{"formula": "GaAl2N3", "sg": "P-3m1", "xc": "GW (G0W0@PBE)", "calculated band-gap energy [eV]": 3.96, "measured": "GaAl2N3 (alloy, P63mc): band gap 4.87 eV (film, optical transmittance and reflectance)"}
{"formula": "ZrNb2C3", "sg": "P-3m1", "case": "in the unit cell of Hf2ZrC3", "xc": "LDA", "calculated band-gap energy [eV]": 0.00}
{"formula": "NaCl-type NaBr", "case": "P = 0.5 GPa", "xc": "HSE06", "calculated band-gap energy [eV]": 5.37, "measured": "NaBr (NaCl structure, Fm-3m) at ambient pressure: band gap 7.5 eV"}
{"formula": "InGa3N4", "sg": "I-42m", "xc": "GLLB-SC", "calculated band-gap energy [eV]": 1.98, "measured": "InGa3N4 (alloy, P63mc): band gap 2.55 eV (film, 105 nm, 295 K, optical transmission)"}
{"formula": "KI", "sg": "Pm-3m", "xc": "HSE06@PBE", "calculated band-gap energy [eV]": 4.20, "measured": "KI (Fm-3m): optical gap 5.8 eV (lowest absorption peak)"}
{"formula": "rock-salt RbBr", "xc": "r2SCAN", "calculated band-gap energy [eV]": 4.98, "measured": "band gap 7.5 eV (at an uncertain temperature)"}
{"formula": "c-BP", "case": "-0.5% uniaxial deformation along [111]", "xc": "LDA", "calculated band-gap energy [eV]": 1.17, "measured": "unstrained BP (F-43m): band gap 2.0 eV (298 K)"}
{"formula": "hawleyite (CdS)", "xc": "PBEsol", "calculated band-gap energy [eV]": 1.01, "measured": "band gap 2.42 eV (sphalerite, 298 K)"}
{"formula": "Al2GaP2Sb", "sg": "I-4m2", "xc": "WC", "calculated band-gap energy [eV]": 0.92}
{"formula": "AlGa2P3", "sg": "I-4m2", "case": "in the unit cell of In2AlP3", "xc": "LDA", "calculated band-gap energy [eV]": 0.83}
{"formula": "AlGa2Sb3", "sg": "I-4m2", "xc": "RPBE", "remark": "doubtful: the gap is so narrow that the bands may be crossed or inverted", "calculated band-gap energy [eV]": 0.08}
{"formula": "Al2GaBN4", "sg": "I-42m", "case": "(100) biaxial strain, ε∥ = +1.6%, ε⊥ = 0", "xc": "HSE06@PBE", "calculated band-gap energy [eV]": 4.30}
{"formula": "AlH3", "sg": "R-3c", "case": "(0001) biaxial strain, ε = +0.75%", "xc": "PBEsol", "calculated band-gap energy [eV]": 2.29, "measured": "unstrained AlH3 (R-3c): optical gap 3.72 eV (powder, UV-vis diffuse reflectance absorption edge)"}
{"formula": "Ca2NH", "sg": "R-3m", "xc": "PBEsol", "calculated band-gap energy [eV]": 1.96}
{"formula": "zinc-blende ZnSe", "case": "(001) biaxial strain, ε = +2.25%", "xc": "mBJ", "calculated band-gap energy [eV]": 2.68, "measured": "unstrained ZnSe (zincblende, F-43m): band gap 2.67 eV"}
{"formula": "hcp Cd", "case": "P = 3 GPa", "xc": "WC", "calculated band-gap energy [eV]": 0.00, "measured": "Cd (P63/mmc) at ambient pressure: band gap 0 eV (a metal, no gap)"}